Calculated properties

1. Ca2SbBr (space group P4/mmm): revM11 calculated smallest valence-to-conduction band gap at the same k-point 4.809 eV
2. CoCu (space group Amm2): DFT-PBEsol spin polarisation in the vicinity of the Fermi level -65.23 %, VRH shear modulus G 71.15 GPa, E_Hill 190.7 GPa, Voigt-Reuss-Hill Poisson ratio ν_VRH 0.340, speed of sound (longitudinal, polycrystalline) 5.602 km s⁻¹, polycrystalline transverse sound velocity 2.757 km s⁻¹
3. ordered Si0.25Ge0.75O2 (space group P-4): r2SCAN50 calculated energy gap 10.10 eV
4. tetragonal zircon BiVO4, (001) biaxial strain, ε = -1.6%: DFT-PBEsol strain energy 4.531 meV/atom, average in-plane stress (tensile positive) -3.300 GPa
5. Zn4Mg2Se4TeS (space group Cm): DFT-r2SCAN (remark: without LO-TO splitting) ω_max(Γ) 334 1/cm
6. Ga3NP2 (space group Imm2), (001) biaxial strain, ε = -0.8%: DFT-HSE06 calculated energy gap 1.16 eV
7. ordered AlAs0.4Sb0.6 (space group I-4m2), +2% biaxial strain in (001), no Poisson relaxation: DFT-r2SCAN calculated energy gap 1.11 eV
8. ScYO2 (space group R-3m): DFT (LDA) lowest optical phonon frequency at Γ (imaginary shown as negative) 91.42 1/cm
9. In3GaAl2Sb6 (space group P-4m2): PET-OMAD-S+D3(BJ) (machine-learned potential) (remark: without LO-TO splitting) ω_max(Γ) 323 1/cm
10. Al3GaP2AsSb (space group Pmm2): HISS VRH shear modulus G 48.54 GPa, E_Hill 121.3 GPa, Γ-point frequency of the computational cell's topmost phonon branch 420.6 1/cm, energy of mixing ΔE_mix (reference states: Ga4P2AsSb and Al4P2AsSb, both in space group Pmm2) 11.63 meV/atom, Voigt-Reuss-Hill Poisson ratio ν_VRH 0.250, empirically predicted hardness H_V 7.329 GPa
11. Pt4Ag6LiAu (space group I4/mmm): DFT-PBEsol (remark: doubtful) DOS within ~0.4 eV of E_F 0.479 states/eV per atom
12. cubic perovskite CsYbCl3 (space group Pm-3m), +2.4% uniaxial strain along [110], other dimensions held: r2SCANh calculated smallest valence-to-conduction band gap at the same k-point 2.224 eV
13. SiO2 (space group C2221): DFT-r2SCAN (remark: without LO-TO splitting) ω_max(Γ) 1262 1/cm; vs measured: SiO2 (rutile (stishovite), P42/mnm): highest zone-centre phonon = 967 cm⁻¹ (Raman scattering)
14. CsBaSrO6I (space group R3): DFT-HSE06 calculated smallest valence-to-conduction band gap at the same k-point 4.165 eV
15. Bi4SSeTe4 (space group Pm): BEEF-vdW electron effective mass m* 0.16 m_e
16. Ta4AuC2As (space group P-6m2): PET-OMat-S (machine-learned potential) VRH shear modulus G 97.70 GPa, E_Hill 253.1 GPa, elastic stiffness coefficient c11 320.0 GPa, elastic stiffness coefficient c12 121.7 GPa, elastic stiffness coefficient c13 161.0 GPa, elastic stiffness coefficient c33 331.9 GPa
17. Hg2Zn3S4Se (space group R3m): DFT-PBEsol elastic stiffness coefficient c13 45.80 GPa, elastic stiffness coefficient c33 127.0 GPa, elastic stiffness coefficient c44 20.24 GPa, Voigt-Reuss-Hill Poisson ratio ν_VRH 0.342, speed of sound (longitudinal, polycrystalline) 4.024 km s⁻¹, polycrystalline transverse sound velocity 1.974 km s⁻¹
18. ordered Mg0.5Zn0.5S (space group R3m): DFT-PBEsol (remark: without LO-TO splitting) ω_max(Γ) 362 1/cm
19. GdSF (space group P4/nmm): vdW-DF2 largest local spin magnetic moment μ_spin 6.748 μB
20. Mg5ZnS2Se2Te2 (space group P1): DFT-HSE06 (remark: doubtful: it includes the strain energy of another functional's geometry) energy of mixing ΔE_mix (reference states: Zn3SSeTe and Mg3SSeTe, both in space group Cm) 13.06 meV/atom
21. YLiGa (space group P63/mmc), pressurized to 4 GPa: DFT-PBEsol volume 19.1 Å³/atom
22. Ga2AlB2P5 (space group Cm): DFT-PBEsol speed of sound (longitudinal, polycrystalline) 7.621 km s⁻¹, polycrystalline transverse sound velocity 4.545 km s⁻¹, elastic-constant Debye temperature T_D 590.1 K
23. ScGeIO6 (space group P312): MACE-MPA-0 (machine-learned potential) (remark: without LO-TO splitting) ω_max(Γ) 602 1/cm
24. TaNbCuAl3 (space group R3m): PET-OMAD-S (machine-learned potential) (remark: without LO-TO splitting) ω_max(Γ) 529 1/cm